Within HSE06, InBiSb$_{2}$S$_{6}$ (Imm2, No. 44) is found to have a mean density of states in a window of roughly ±0.2 eV centred on E$_{F}$ of 0.282 states/eV per atom. MoNbSSe$_{3}$ (P3m1, No. 156) was studied in HSE06+D3(BJ), where its mean density of states in a window of roughly ±0.2 eV centred on E$_{F}$ equals 0.349 states/eV per atom, its G$_{VRH}$ equals 42.68 GPa, its Hill Young's modulus E$_{H}$ equals 105.3 GPa, its stiffness matrix element C11 equals 200.1 GPa, its stiffness matrix element C12 equals 57.99 GPa and its stiffness matrix element C13 equals 13.50 GPa. ordered Ga$_{0.75}$Al$_{0.25}$N (R3m, No. 160) was studied in AM05, where its calculated direct gap E$_{g}$,dir equals 2.225 eV. In experiments on Ga0.75Al0.25N (alloy, P63mc), the band gap is 3.95 eV (film, 106 nm, 300 K, spectroscopic ellipsometry). Within r2SCAN, RuFe$_{2}$Nb$_{9}$ (C2/m, No. 12) (under biaxial strain of +2% in the (001) plane, other dimensions fixed) is found to have a lowest zone-center optical phonon frequency (negative if imaginary) of 94.77 cm-1. VMoF6 (R-3) (+2.25% uniaxial strain along [11-20]) was studied in AM05, where its magnetization M equals 0.6 μB/atom. LiTi2C (R3m) was studied in PET-OMat-S (machine-learned potential) (remark: without LO-TO splitting), where its maximum zone-center phonon frequency (no LO-TO splitting) equals 646 cm-1. PtGe$_{2}$ (Fm-3m, No. 225) was studied in PBEsol, where its θ$_{D}$^el equals 152.0 K. Within r2SCAN, Al$_{2}$CuLiSe$_{4}$ (I-4, No. 82) is found to have an electron band mass of 0.20 m_0. Within HSE03, AgY$_{2}$Si (Amm2, No. 38) is found to have a mean density of states in a window of roughly ±0.2 eV centred on E$_{F}$ of 0.568 states/eV per atom and a Fermi-surface average of v$_{F}$ of 3.065 10⁵ m/s. Within LDA, Cu$_{2}$LiRbBr$_{4}$ (I222, No. 23) is found to have an electron band mass of 0.49 m_0. Within PET-MAD-S 1.6 (machine-learned potential), SnMoW$_{6}$ (Pm-3, No. 200) is found to have a G$_{VRH}$ of 101.0 GPa, a Hill Young's modulus E$_{H}$ of 263.2 GPa, a stiffness matrix element C11 of 430.3 GPa, a stiffness matrix element C12 of 118.3 GPa, a stiffness matrix element C44 of 75.00 GPa and a ν$_{H}$ of 0.303. Within r2SCAN, Sc$_{2}$O$_{2}$S (P-3m1, No. 164) is found to have an electron band mass of 0.80 m_0. Within r2SCAN, Ti6SeO5 (P-62m) (+2% biaxial strain in the (10-10) plane) (remark: without LO-TO splitting) is found to have a maximum zone-center phonon frequency (no LO-TO splitting) of 458 cm-1. Within HSE06, ordered Lu$_{2}$Te$_{0.5}$S$_{2.5}$ (Pm, No. 6) is found to have a maximum zone-centre vibrational frequency of the computational cell of 317.9 cm-1 and a ΔE$_{mix}$ vs. P21/m Lu$_{2}$Te$_{3}$ and P21/m Lu$_{2}$S$_{3}$ of 21.03 meV atom⁻¹. Ba$_{2}$GeSe$_{4}$ (Ama2, No. 40) ((001) plane strained biaxially by -1.6%) was studied in HISS, where its calculated direct gap E$_{g}$,dir equals 3.175 eV. Within r2SCAN, InPdScMg (F-43m, No. 216) is found to have a V/N of 19 Å³ per atom. ordered Hf$_{0.5}$Zr$_{0.5}$Pd (Pmmm, No. 47) was studied in PET-OMAD-S (machine-learned potential) (remark: doubtful), where its bulk elastic modulus equals 138 GPa. ZrSrO$_{2}$S (P4mm, No. 99) was studied in LDA, where its calculated direct gap E$_{g}$,dir equals 3.269 eV. Within rVV10, HfVSe2Te2 (P-6m2, no. 187) (lattice parameters set to HfMoSe2Te2 values) (remark: without LO-TO splitting) is found to have a maximum zone-center phonon frequency (no LO-TO splitting) of 285 cm-1. Within r2SCAN, SnCuAgZr (F-43m, No. 216) is found to have a crystallographic density D$_{x}$ of 8.717 g/cm3, a nearest-neighbor distance averaged over all atoms of 2.868 Å, a length of lattice vector a of 6.623 Å and an average distance from the Ag site to its 8 nearest neighbors of 2.868 Å. Within HSEsol, K2HgTe2 (I4/mmm) is found to have a calculated direct gap E$_{g}$,dir of 2.279 eV and a median of the energy distribution of optical transitions of 5.174 eV. Within AFQMC, AlRbC$_{2}$O$_{6}$ (R-3, No. 148) is found to have a cohesive energy per atom of 5.681 eV/atom. Within HISS, YRb$_{2}$H$_{5}$ (I4mm, No. 107) is found to have a lowest zone-center optical phonon frequency (negative if imaginary) of -132.1 cm-1. Within PBEsol, CoMnAs$_{4}$ (P2/m, No. 10) is found to have a magnetization M of 0.1 μB/atom. KRbSrCd2S4 (Cm) was studied in PBEsol, where its G$_{VRH}$ equals 13.34 GPa, its Hill Young's modulus E$_{H}$ equals 34.12 GPa, its maximum zone-centre vibrational frequency of the computational cell equals 295.8 cm-1, its ΔE$_{mix}$ vs. C2/m Rb$_{2}$SrCd$_{2}$S$_{4}$ and C2/m K$_{2}$SrCd$_{2}$S$_{4}$ equals 0.814 meV atom⁻¹, its ν$_{H}$ equals 0.279 and its polycrystalline longitudinal elastic wave velocity v$_{l}$ equals 3.377 km s⁻¹. Cd2Ge2AsP3 (C2) (-1% uniaxial strain along [100]) was studied in r²SCAN+rVV10, where its E$_{strain}$ equals 0.549 meV atom⁻¹ and its uniaxial tensile stress (negative in compression) equals -0.762 GPa. Bi$_{3}$S$_{3}$O$_{2}$ (I4/mmm, No. 139) (+3% [100] uniaxial strain) was studied in r²SCAN+D3(BJ) (remark: without LO-TO splitting), where its maximum zone-center phonon frequency (no LO-TO splitting) equals 528 cm-1. ZnBeSi$_{2}$As$_{4}$ (I-4, No. 82) was studied in PBEsol (remark: without LO-TO splitting), where its maximum zone-center phonon frequency (no LO-TO splitting) equals 515 cm-1. ordered Hf$_{0.5}$Ti$_{0.5}$Se$_{2}$ (P2/m, No. 10) (at p = 2 GPa) was studied in HSE06+D3(BJ), where its calculated band gap equals 0.0 eV. ZnGeS2 (R3m) was studied in PBEsol0, where its calculated direct gap E$_{g}$,dir equals 2.674 eV. Within HSE06, Ga$_{3}$AlPAs$_{2}$Sb (P1, No. 1) is found to have a calculated band gap of 1.4 eV. Within HSE06, Al$_{8}$Hg$_{3}$Cu (Pm-3m, No. 221) is found to have a V/N of 19 Å³ per atom.